DFT results

Crystal & Symmetry & System & Method & Remark & E$_f$ [eV per atom] & measured \\
\hline
PaC$_2$ & I4/mmm & - & DFT (PBEsol) & - & -0.30 & - \\
SnCuO$_2$ & P4mm & atomically thin sheet, 1L & PBE+D3 & doubtful: it includes the strain energy of another functional's geometry & -0.74 & - \\
Ga$_3$AsSbP & Cm & - & DFT (r2SCAN) & - & -0.36 & - \\
BaFe2P2O8 & P-1 & - & vdW-DF-C09 & doubtful: it includes the strain energy of another functional's geometry & -2.22 & - \\
ordered Sc$_{0.25}$In$_{0.25}$Al$_{0.5}$N & R$\bar{3}$m & - & DFT (PBE) & - & -0.90 & - \\
BiSb$_3$STe$_3$Se$_2$ & Cm & - & PBE+D3 & doubtful: it includes the strain energy of another functional's geometry & -0.14 & - \\
skippenite (Bi2Se2Te) & R-3m & - & PBEsol+D3 & doubtful: it includes the strain energy of another functional's geometry & -0.29 & formation enthalpy = -128 kJ/mol \\
CdZnSnO4 & Pmma & - & MACE-MPA-0 (machine-learned potential) & - & -1.56 & - \\
WGeSi & Cm & - & PET-OMat-S (machine-learned potential) & - & -0.10 & - \\
TiTlKF$_6$ & P3m1 & - & DFT (PBEsol) & - & -3.00 & - \\
MoCaS$_2$Cl & I$\bar{4}$m2 & - & DFT-LDA & - & -1.22 & - \\
Sc$_3$In$_3$Ga$_2$BAl$_3$N$_{12}$ & P3 & - & DFT (r2SCAN) & - & -0.95 & - \\
VTaN$_2$ & Cm & - & LAK & doubtful: it includes the strain energy of another functional's geometry & -1.16 & - \\
HfSnS4 & C2/m & - & PBE+D3(BJ) & - & -1.05 & - \\
HfZrSi2O8 & I-4m2 & - & DFT (PBEsol) & doubtful: it includes the strain energy of another functional's geometry & -3.20 & - \\
AlYO$_3$ & R$\bar{3}$c & - & DFT (r2SCAN) & - & -3.62 & AlYO3 (perovskite, Pnma): formation enthalpy = -1813.4 kJ/mol (298 K) \\
Al$_2$NP & P$\bar{4}$m2 & - & DFT (PBEsol) & doubtful: it includes the strain energy of another functional's geometry & -0.81 & - \\
2H-TaS$_2$ & - & - & rVV10 & - & -1.16 & formation enthalpy = -354 kJ/mol, or -1.223 eV/atom (powder, Kubaschewski's thermochemical tables) \\
ordered In$_{0.5}$Al$_{0.5}$P$_{0.75}$As$_{0.25}$ & Cm & - & AM05 & doubtful: it includes the strain energy of another functional's geometry & -0.34 & - \\
SnVS$_4$ & C2/m & - & r²SCAN+D3(BJ) & - & -0.75 & - \\
Ni$_2$PdPtSiGe$_3$ & Pm & - & DFT (r2SCAN) & - & -0.39 & - \\
ZrGeO4 & Cmmm & - & DFT (PBE) & doubtful: it includes the strain energy of another functional's geometry & -2.43 & - \\
NbWB2 & Amm2 & - & DFT (PBE) & doubtful: it includes the strain energy of another functional's geometry & -0.58 & - \\
ordered SrHf$_{0.5}$Ti$_{0.5}$O$_3$ & Fm$\bar{3}$m & - & DFT (PBE) & doubtful: it includes the strain energy of another functional's geometry & -3.26 & - \\